DFT results

[r2SCAN meta-GGA] Mn₂NiSn (P4/mmm): energy of formation = -0.11 eV per atom
[r2SCAN meta-GGA] BaSrZnP₂ (Cmc2₁): energy of formation = -1.11 eV per atom
[PBEsol+D3(BJ)] Li₂CuSbS₄ (Pc), under biaxial strain of +2% in the (001) plane, other dimensions fixed: theoretical smallest direct gap = 0.816 eV
[DFT-LDA] Ru₅InAl₄ (P4/mmm): volume = 13.6 Å³ per atom
[r2SCAN meta-GGA] Fe₃Rh₂PtNi₂ (Cm): mean distance from the Fe site to its 12 nearest neighbours = 2.626 Å
[DFT (PBEsol)] YCo2P2 (P4/nmm): net moment = 0.07 μB per atom
[rev-vdW-DF2] P₄Se₂S₃ (C2/c), in the unit cell of As₄Se₂S₃: onset of strong absorption (10 per μm) = 1.375 eV, reflectance at 589 nm = 32.58 %, refractive index at 589 nm = 3.325, refractive index at 193 nm = 2.118, extinction coefficient at 193 nm = 1.522
[DFT (PBEsol)] SrHfO3 (Cmcm), +1% uniaxial strain along [100]: theoretical smallest direct gap = 3.527 eV [expt.: SrHfO3 (Pnma): band gap 6.1 eV (film, spectroscopic ellipsometry)]
[r2SCAN+D3(BJ)] C₆H₄F₈N₂O₆ (P1̄), under biaxial strain of +1.6% in the (100) plane: theoretical band gap = 4.87 eV
[SG4] RbInBiH (P3m1): lowest optical phonon at the zone centre (negative if imaginary) = 62.05 cm⁻¹
[r2SCAN+rVV10] Co₃CuAg₄ (P3m1): net moment = 0.73 μB per atom
[HSE06 hybrid DFT] Pb₆ZnSTe₆ (R3m): theoretical smallest direct gap = 1.040 eV
[r2SCAN meta-GGA] Cu3Ti-type Cu₃Sn, +1.2% axial strain in the [010] direction: theoretical band gap = 0.00 eV [expt.: unstrained Cu3Sn (Cmcm): band gap 0 eV (metallic, no gap)]
[RPA@r2SCAN] WSnSe4 (Cm): energy of formation = -0.22 eV per atom
[TASK] SrNb2O5 (Cmmm): density of states within about 0.4 eV of the Fermi level = 0.198 states/eV per atom
[rVV10] HgSnSeTe (P3m1): energy of formation = -0.11 eV per atom
[BEEF-vdW] RhNiAgTi3 (Amm2): energy of formation = -0.26 eV per atom
[DFT-LDA] PbCu₂O₃ (Pmmn) (remark: doubtful: it includes the strain energy of another functional's geometry): energy of formation = -0.87 eV per atom
[r2SCAN meta-GGA] Zr2MnIr2NiAl2 (P-4m2): volume = 15.0 Å³ per atom
[DFT (PBEsol)] Ta2FeSi2 (P4/mbm): volume = 14.0 Å³ per atom
[WC] CrFeRhGe (F-43m): volume = 12.5 Å³ per atom
[rSCAN] Mo₂W₂S₅Te₃ (P3m1) (remark: doubtful: it includes the strain energy of another functional's geometry): energy of formation = -0.61 eV per atom
[PBEsol+DMFT] Mn₂PtPdNi₂ (P4/mmm), at 6 GPa: theoretical band gap = 0.00 eV
[r2SCAN-L] WCu₃ (Fm3̄m), under biaxial strain of -3.6% in the (001) plane: volume = 12.8 Å³ per atom